Q: What does DFT-HSE06 give for Sr3GeN3 (space group R-3)?
A: The E_form is -0.63 eV atom⁻¹.

Task: estimate the MACE-MPA-0 (machine-learned potential) result for monoclinic CaMnS₂O₈ (space group C2/m).
Answer: volume per atom 13.7 Å³/atom

Q: What does HSE12s give for rhombohedral Bi (space group R-3m)?
A: The lowest zone-center optical phonon frequency (negative if imaginary) is 92.36 1/cm.

Q: What does DFT-r2SCAN give for rhombohedral B₂Ga₂Al₃P₇ (space group R3m)?
A: The average electron effective mass is 0.23 m0.

Q: What does PET-MAD-S 1.6+D3(BJ) (machine-learned potential) give for monoclinic C₂HgN₂Se₂ (space group P2₁/c)?
A: The lowest zone-center optical phonon frequency (negative if imaginary) is 22.87 1/cm.

Q: What does GW (G0W0@PBE) give for cubic Ca₂RuH₆ (space group Fm-3m) (constrained to the Sr₂RuH₆ lattice)?
A: The calculated E_g (direct) is 3.684 eV.

Q: What does DFT-r2SCAN give for CdSn2O5 (space group Cmcm)?
A: The lowest zone-center optical phonon frequency (negative if imaginary) is 66.80 1/cm.

Q: What does DFT-r2SCAN give for YZn5 (space group P6/mmm)?
A: The E_form is -0.35 eV atom⁻¹.

Q: What does HISS+SOC give for hexagonal Ta₂GeB (space group P6₃/mmc)?
A: The calculated band-gap energy is 0.00 eV.

Q: What does rev-vdW-DF2 give for delta-TaNO?
A: The calculated E_g (direct) is 1.912 eV.
Experimentally, TaNO (C2/m) has a smallest direct gap of 2.59 eV (powder, optical).

Q: What does LMBJ give for tetragonal TiGeO₄ (space group I4₁/a)?
A: The calculated band-gap energy is 3.69 eV.

Task: estimate the DFT-r2SCAN result for tetragonal Y₂FeZnC (space group P4/mmm) (uniaxial strain ε = +3.6% along [110]).
Answer: density of states within about 0.2 eV of the Fermi energy 0.420 states/eV per atom, ΔE vs. the undeformed cell 8.129 meV atom⁻¹ and applied uniaxial stress (σ > 0 for tension) 4.063 GPa

Q: What does DFT-r2SCAN give for rhombohedral MgCrF₆ (space group R-3)?
A: The lowest zone-center optical phonon frequency (negative if imaginary) is 117.3 1/cm.

Q: What does DFT-PBEsol give for BaCu2GeSe4 (space group I222) (+1.5% biaxial strain in the (001) plane) (remark: without LO-TO splitting)?
A: The ω_max(Γ) is 274 1/cm.

Task: estimate the HISS result for monoclinic HfZrAl (space group Pm).
Answer: calculated band-gap energy 0.00 eV

Task: estimate the HSEsol result for Hf2WNi (space group P4/mmm) (on the lattice of Ti2WNi).
Answer: density of states within about 0.2 eV of the Fermi energy 0.595 states/eV per atom and Fermi-surface average of v_F 4.733 10⁵ m/s

Task: estimate the DFT-PBEsol result for hexagonal ReSTe (space group P-6m2).
Answer: density of states within about 0.2 eV of the Fermi energy 0.899 states/eV per atom

Q: What does DFT-r2SCAN give for tetragonal yttrium dicarbide?
A: The lowest zone-center optical phonon frequency (negative if imaginary) is 328.1 1/cm.

Task: estimate the AM05 result for orthorhombic HfV₂O (space group Cmmm).
Answer: volume per atom 12.8 Å³/atom

Task: estimate the PET-MAD-S 1.6+D3(BJ) (machine-learned potential) result for orthorhombic FrK₄Br₅ (space group Immm).
Answer: G_Hill 7.74 GPa, isotropic Young's modulus in the Voigt–Reuss–Hill (VRH) scheme 19.70 GPa, ν (Hill average) 0.272, aggregate compressional wave velocity V_P 2.717 km/s, transverse wave speed c_T in a polycrystalline solid 1.520 km/s and Debye temperature from elastic constants 149.0 K

Task: estimate the PET-OMat-S (machine-learned potential) result for rhombohedral AlB₄P₅ (space group R3m) (remark: without LO-TO splitting).
Answer: ω_max(Γ) 780 1/cm

Q: What does r²SCAN-L give for hexagonal TiMoCAs (space group P-6m2)?
A: The E_form is -0.62 eV atom⁻¹.

Task: estimate the DFT-HSE06 result for tetragonal K₂TeBr₄I₂ (space group I4/m).
Answer: calculated band-gap energy 2.48 eV

Q: What does DFT-PBEsol give for monoclinic SrLi₂GeS₂Se₂ (space group C2) (+2% biaxial strain parallel to (001))?
A: The lowest zone-center optical phonon frequency (negative if imaginary) is 80.72 1/cm, the average ε_∞ is 5.619 and the polarization-averaged long-wavelength refractive index is 2.370.